crystal, symmetry, system, experimental value, theory, remark, result
tetragonal Ge1 O4 Ti1, No. 115, 4 GPa, -, rigid-ion Morse (force field), -, average volume per atom 10.7 Å³ per atom
RuAsP, Pmn21, -2.25% uniaxial strain along [001], unstrained RuAsP (phase not stated): band gap = 0.8 eV, GW (G₀W₀@PBE), -, calculated E_gap 0.87 eV
rock-salt hafnium mononitride, -, -, formation enthalpy = -369.4 kJ/mol (NaCl type), MS2, -, formation enthalpy -1.85 eV/atom
cubic BZO, No. 221, -, "band gap = 4.97 eV (powder, 295 K, diffuse reflectance)", HSE06, -, calculated E_gap 4.50 eV
Ag3CdNiSe4, P-43m, -, -, PBE, -, magnetic moment 0.12 μB/atom
rhombohedral Cl6 Cr1 Ni1, No. 146, -, -, PBE, "not the ground state; doubtful: the run may have ended in a false, metastable or unconverged electronic or spin state", density of states within about 0.2 eV of the Fermi energy 1.711 states/eV per atom; highest spin moment of any atom 0.000 Bohr magnetons
rutile NbO2, P42/mnm, -, -, PBEsol, -, density of states within about 0.2 eV of the Fermi energy 0.523 states/eV per atom
orthorhombic tungsten diphosphide, -, -, volume = 14.64 Å³/atom (diffraction), PBEsol, -, average volume per atom 14.5 Å³ per atom
hexagonal Ga2 Mn6 Sn4 Tm1, No. 191, -, -, PBE, -, length of lattice vector a 5.355 Å; lattice constant c 8.799 Å
tetragonal As2 Sr1 V1, No. 139, -, -, optB88-vdW, -, calculated E_gap 0.00 eV
Mo2Pt4NiSi5, Pm, +1% uniaxial strain along [001], -, PBEsol, -, density of states within about 0.4 eV of the Fermi energy 0.459 states/eV per atom; strain energy 0.751 meV per atom; uniaxial stress (tension positive) 1.826 GPa
trigonal Cd2 Mg1 S1 Se2, No. 164, -, -, PET-OMat-S (machine-learned potential), -, lowest zone-center optical phonon frequency (negative if imaginary) 48.01 cm^-1
rhombohedral potassium niobium oxide, No. 160, [11-20] axis strained uniaxially by -2.4%, unstrained KNbO3 (R3m): highest zone-centre phonon = 600 cm⁻¹ (A1(TO) frequency), PBE, without LO-TO splitting, maximum zone-center phonon frequency (no LO-TO splitting) 636 cm^-1
LiNbO3-type nickel(II) titanate, -, -1% (0001) biaxial strain, -, PBE, -, "calculated direct gap Eg,dir 1.202 eV"
tetragonal Ag1 Pb3, No. 139, -1.5% (100) biaxial strain, -, PBEsol, -, average volume per atom 26.5 Å³ per atom
rhombohedral Co1 Ru1 Si4, No. 166, -, -, PBE, -, density of states within about 0.2 eV of the Fermi energy 0.327 states/eV per atom
cubic Al1 B3 N4, No. 215, -, -, HSE06@PBE, -, "calculated direct gap Eg,dir 4.998 eV"
Mo3InSe3, P63/m, -2% biaxial strain in the (0001) plane, -, PBEsol, -, "strain energy 3.645 meV per atom; average in-plane normal stress (+ tensile, − compressive) -1.216 GPa"
rhombohedral Ga1 N4 Sc3, No. 166, -, -, HSE06+D3(BJ), -, "calculated direct gap Eg,dir 2.750 eV"
rhombohedral sulphur trioxide, No. 167, -, "SO3 (gamma, Pna21): density = 2290 kg/m³ (263 K)", PBE, -, "density 4.104 g/cm3; average distance from each atom to its closest neighbor 1.699 Å; length of lattice vector a 4.421 Å; lattice constant c 11.48 Å; ⟨dNN⟩ (S site, 6-fold coordination) 1.699 Å"
HgZnSe2, P3m1, on the lattice of HgZnS2, -, PBEsol, -, lowest zone-center optical phonon frequency (negative if imaginary) -25.41 cm^-1
monoclinic Al1 Ga2 P3, No. 9, [001] axis strained uniaxially by +1.5%, -, SevenNet-0 (machine-learned potential), -, average volume per atom 21.0 Å³ per atom
monoclinic Ir1 Ni1 Pt2 Si4, No. 6, "+3% uniaxial deformation along [001], cell otherwise fixed", -, PET-MAD-S 1.6 (machine-learned potential), -, strain energy 10.07 meV per atom; uniaxial stress (tension positive) 7.374 GPa
rhombohedral Cr1 La2 Mg1 O6, No. 148, -, -, PBE, -, calculated E_gap 0.00 eV